DFT results

When a neutral Se-site vacancy (site 2 of 2) in 3R-gallium selenide (52-atom simulation cell) is calculated with PBE+D3(BJ), the mean outward shift of the defect site's first shell of neighbours is -0.328 Å and the largest shift of a host atom is 0.385 Å. When the (10-11) facet of rhombohedral GST124 (GeSb2Te4) (#166) (film thickness 3.7 Å) is calculated with DFT-LDA, the surface energy is 0.57 J/m². We ran r²SCAN on the (0001) facet of hexagonal hafnium carbide (HfC) (#194) (film thickness 4.6 Å) and found that its electron affinity is 2.72 eV. When the (0001) surface of trigonal Te (P3121) (4.0 Å film) is calculated with GGA-PBEsol, the mean distance to the nearest neighbour is 2.590 Å, the distance between the film's outermost nuclei is 1.570 Å and the shortest distance between two atoms is 2.590 Å. We ran PBE+D3(BJ) on a sheet of MgZnCl4 (P2/m) (1 layer) and found that its cleavage energy is 0.20 J/m². When Sn replacing In in trigonal InGaSb2 (#156) (site fraction 1/9) is calculated with GGA-PBE, the lattice constant a is 4.555 Å, the lattice constant c is 7.457 Å, the mean distance from the doped site to its 4 nearest neighbours is 2.880 Å and the change in volume per atom is 0.628 %. When 1T-hafnium disulfide is calculated with r2SCAN+D3(BJ), the computed smallest direct gap is 2.222 eV. We ran GGA-PBEsol on the (001) facet of orthorhombic AgCu2Sn (#63) (film thickness 4.4 Å) and found that its density of states within about 0.2 eV of the Fermi level is 0.515 states/eV per atom. We ran RPBE on Ti substituting for Bi in Li2NbBiO6 (R-3) (1 in 4) and found that its net spin moment of the cell is 1 μB and its largest spin moment on one atom is 0.148 μB. When B20 manganese monosilicide is calculated with GGA-PBE, the net magnetic moment is 0.48 μB per atom. When it is measured, the saturation moment per atom is 0.2 μB (cubic B20, single crystal, SQUID magnetometry). We ran r²SCAN on the (100) surface of δ′-Ti2N (I41/amd) (4.1 Å film) and found that its surface energy is 1.95 J/m². When a two-dimensional structure of TiW2Se3Te3 is calculated with GGA-PBEsol (remark: doubtful), the density of states within about 0.4 eV of the Fermi level is 0.675 states/eV per atom. We ran WC on a two-dimensional structure of molybdenum disulfide (MoS2) and found that its electron affinity is 4.29 eV. We ran PBEsol+D3(BJ) on the (010) facet of orthorhombic Mg2ZnO3 (#71) (film thickness 6.4 Å) (remark: doubtful: it includes the strain energy of another functional's geometry) and found that its surface energy is 1.63 J/m². We ran PBE+D3(BJ) on P replacing S in trigonal Ga4Te2SeS (#156) (site fraction 1/4) (remark: doubtful) and found that its net spin moment of the cell is 0.212 μB and its largest spin moment on one atom is 0.026 μB. We ran GGA-PBEsol on Ti replacing Nb in C15 NbCr2 (site fraction 1/8) (remark: doubtful: it includes the strain energy of another functional's geometry) and found that its substitution energy is -0.43 eV. We ran GGA-PBEsol on the (001) facet of tetragonal ZrNi4As2 (#136) (film thickness 9.3 Å) and found that its work function is 4.57 eV. We ran GGA-PBE on NiAs-type SnCu (P63/mmc) and found that its density of states within about 0.2 eV of the Fermi level is 0.331 states/eV per atom and its mean Fermi velocity is 11.11 10⁵ m/s. When the (101) surface of beta-BaZn2As2 (I4/mmm) (11.7 Å film) is calculated with r²SCAN, the ionization potential is 4.64 eV. When a two-dimensional structure of trigonal In2SeS (#156) (3 layers thick) is calculated with PBE+D3(BJ), the mean distance to the nearest neighbour is 2.598 Å, the height between the outermost atoms is 21.60 Å and the mean spacing of the layers is 8.164 Å. We ran PBE+D3(BJ) on a two-dimensional structure of rhombohedral CNH6F (#160) (3 layers thick) and found that its height between the outermost atoms is 11.27 Å and its mean spacing of the layers is 4.495 Å. We ran PET-MAD-S 1.6 (machine-learned potential) on tetragonal barium disilicide (BaSi2) (#141) and found that its volume is 25.9 Å³ per atom. As measured, BaSi2 (P-3m1) has a volume of 25.20 Å³/atom (diffraction). We ran GGA-PBE on monoclinic InGa2N3 (#8) and found that its computed smallest direct gap is 0.537 eV. We ran r²SCAN on monoclinic Al7InP4As2Sb2 (#8) (remark: doubtful: it includes the strain energy of another functional's geometry) and found that its formation energy is -0.50 eV per atom. We ran DFT-LDA on tetragonal yttrium phosphate and found that its volume is 11.5 Å³ per atom. In experiments on YPO4 (I41/amd), the volume is 11.90 Å³/atom (diffraction). When BaSrTi2O6 (I4mm) is calculated with rigid-ion Morse (force field) (remark: doubtful), the volume is 12.5 Å³ per atom. We ran GGA-PBE on the (010) facet of orthorhombic nickel germanide (film thickness 3.5 Å) and found that its work function is 4.82 eV. We ran GGA-PBEsol on cubic Cs2CdHgCl6 (#225) and found that its density is 4.557 g/cm³, its mean distance to the nearest neighbour is 2.826 Å, its lattice constant a is 10.49 Å, its mean distance from Cd to its 6 nearest neighbours is 2.601 Å and its mean distance from Hg to its 6 nearest neighbours is 2.643 Å. We ran GGA-PBE on Br replacing Se in trigonal PtSeTe (#156) (site fraction 1/9) and found that its density of states within about 0.4 eV of the Fermi level is 0.347 states/eV per atom. We ran HSE06@PBE on the (010) facet of orthorhombic InGaAlAs3 (#44) (film thickness 4.1 Å) and found that its computed smallest direct gap is 2.060 eV. We ran DFT-LDA on the (010) facet of orthorhombic silver copper sulfide (AgCuS) (#63) (film thickness 13.4 Å) and found that its electron affinity is 4.84 eV. When P substituting for O in ZrO2 (P42/nmc) (1 in 16) is calculated with HSE06@PBE, the computed widest gap near the Fermi level is 1.764 eV, the computed gap between filled and empty levels is 1.233 eV, the net spin moment of the cell is 1 μB and the largest spin moment on one atom is 0.219 μB. Measurements on undoped ZrO2 (tetragonal, P42/nmc) find a band gap of 5.8 eV.